Calculated properties

With MS2, we obtain for KTlI2 [R-3m] a volume of 44 Å³/atom. Calculations on hexagonal LuRbS<sub>2</sub> [P6<sub>3</sub>/mmc] with HSE yield a volume of 27 Å³/atom. When LuRbS2 (R-3m) is measured, the volume is 26.25 Å³/atom (293 K, diffraction). With r²SCAN, we obtain for tetragonal BiAuPd<sub>5</sub> [P4/mmm] a volume of 18 Å³/atom. With GGA-PBEsol, we obtain for ZrRuCoGa [P4/nmm] a volume of 14 Å³/atom. With MACE-MPA-0 (machine-learned potential), we obtain for monoclinic Sn<sub>8</sub>S<sub>4</sub>SeTe<sub>3</sub> [C2/m] (-2% uniaxial strain along [001]) a volume of 28 Å³/atom. With GGA-PBEsol, we obtain for Au3AgIn3Sb2 [C222] a volume of 23 Å³/atom. Calculations on tetragonal Al<sub>4</sub>AuCuSc<sub>6</sub> [I4/mmm] with GGA-PBEsol yield a volume of 19 Å³/atom. With r2SCAN+D3(BJ), we obtain for monoclinic C<sub>3</sub>HITe<sub>3</sub> [P2<sub>1</sub>/c] (at 4 GPa) a volume of 21 Å³/atom. Calculations on V5TaSiC3 [P3m1] with LDA yield a volume of 11 Å³/atom. With MACE-MPA-0 (machine-learned potential), we obtain for Cd3MgS2Te2 [R3m] a volume of 31 Å³/atom. Calculations on TaMo2S3Se3 [Cm] with rev-vdW-DF2 yield a volume of 20 Å³/atom. With GGA-PBEsol, we obtain for pyrite-type PbO<sub>2</sub> (-1% biaxial strain in the (001) plane) a volume of 13 Å³/atom. In experiments on unstrained PbO2 (P42/mnm), the volume is 13.88 Å³/atom (diffraction).